First-principles data

1. Ba2 Eu1 O6 Ru1 in C2/m, no. 12: r²SCAN volume 14.9 Å³ per atom
2. Ge1 O1 Rb1 Se2 Tl1 in C2/m, no. 12: r2SCAN+rVV10 volume 27.7 Å³ per atom
3. LaZrCo in P4/nmm: r²SCAN volume 22.2 Å³ per atom
4. Pu2Br3F in C2/m: r2SCAN+U volume 28.9 Å³ per atom
5. Au1 Pd1 in C2/m, no. 12: r²SCAN volume 16.2 Å³ per atom
6. V2Ni9As in P4/mmm: r²SCAN volume 11.0 Å³ per atom
7. Ga1 Mg4 Sn1 in C2/m, no. 12: r²SCAN volume 21.4 Å³ per atom
8. Ac1 Na2 Se4 Y1 in P2/m, no. 10: r2SCAN+rVV10 volume 27.6 Å³ per atom
9. Cu2 Ga2 La2 Y1 in R3̄m, no. 166: r²SCAN volume 21.8 Å³ per atom
10. AgRuCl4 in P-1: r2SCAN+rVV10 volume 22.3 Å³ per atom
11. Lu1 O7 Si2 Y1 in C2, no. 5: r²SCAN volume 12.8 Å³ per atom
12. C1 Ge1 Ti3 in Pnma, no. 62: r²SCAN volume 13.8 Å³ per atom
13. BaSn3 in R-3m: r²SCAN volume 32.3 Å³ per atom [experiment: BaSn3 (P63/mmc): volume = 30.93 Å³/atom (120 K, diffraction)]
14. Au4 In1 Sr1 in F4̄3m, no. 216: r²SCAN volume 21.3 Å³ per atom
15. La2 Pd2 Zn15 in R3̄m, no. 166: r²SCAN volume 16.3 Å³ per atom
16. C₃₄H₂₈N₆O₂ in P1̄, no. 2: r2SCAN+rVV10 volume 9.2 Å³ per atom
17. La2YPd4Ge3 in P-4m2: r²SCAN volume 20.9 Å³ per atom
18. Rb3 Se6 U2 Zr1 in C2/m, no. 12: r2SCAN+rVV10 volume 30.0 Å³ per atom
19. Ca2PtIn3 in P63/mmc: r²SCAN volume 23.5 Å³ per atom
20. Zr6NbAl5 in P2/m: r²SCAN volume 19.5 Å³ per atom
21. Ag1 Se4 Sn1 Te1 in Imma, no. 74: r2SCAN+rVV10 volume 26.8 Å³ per atom
22. K3 Np1 Te6 Ti2 in C2/m, no. 12: r2SCAN+rVV10 volume 32.4 Å³ per atom
23. spinel LiCr₂O₄: r2SCAN+U volume 9.9 Å³ per atom
24. Ta2MnB2 in Immm: r²SCAN volume 11.3 Å³ per atom